compound  space group  system  theory  remark  result  experimental value
B19 TiPd  -  under uniaxial strain of +4.5% in the [010] direction  PET-MAD-S 1.6 (machine-learned potential)  -  volume 16 Å³/atom  unstrained TiPd (Pm-3m): volume = 16.08 Å³/atom (diffraction)
Ga5AlSb6  P3m1  -  HSE06  -  theoretical smallest direct gap 0.929 eV  -
WMoSi4  C2/m  +2.25% biaxial strain in the (001) plane  MACE-MPA-0 (machine-learned potential)  -  energy relative to the unstrained cell 23.26 meV/atom; mean in-plane stress, positive in tension 11.83 GPa  -
yttrium oxytelluride (Y2O2Te)  I4/mmm  (001) in-plane biaxial strain of -1%  PBEsol  -  electron effective mass 2.02 m_e  -
K3TaNb2O9  P4/mmm  -  r2SCAN  doubtful: it includes the strain energy of another functional's geometry  formation energy -2.9 eV/atom  -
GaSBr  Pmmn  under uniaxial strain of -1.2% in the [010] direction  PBE+D3(BJ)  -  energy relative to the unstrained cell 0.643 meV/atom; uniaxial stress, positive in tension -0.732 GPa  -
MgZnSnGeO6  R3  at 2 GPa  RPBE  -  electron effective mass 0.27 m_e  -
Ca4SiIBr3  P-43m  -  PBE  -  volume 38 Å³/atom  -
cesium nickel chloride (CsNiCl3)  P63/mmc  under uniaxial strain of +2.4% in the [0001] direction  r2SCAN  -  magnetic moment 0.4 μB/atom  -
B3AlP2As2  R3m  -  PBE  -  volume 15 Å³/atom  -
tin dioxide (SnO2)  P42/mnm  in the TiO2 lattice  PBEsol  -  lowest optical phonon at the zone centre (negative if imaginary) -176.5 cm⁻¹; mean electronic relative permittivity 3.823; long-wavelength refractive index (mean over directions) 1.955; birefringence (extraordinary less ordinary index) 0.048  unstrained SnO2 (P42/mnm): refractive index = 1.997 (at 589 nm); unstrained SnO2 (cassiterite (tetragonal), P42/mnm): size of the birefringence = 0.096; unstrained SnO2 (rutile, P42/mnm): electronic permittivity = 3.9
Sc2PbTiO6  P4/mmm  -  PBE  -  theoretical smallest direct gap 0.308 eV  -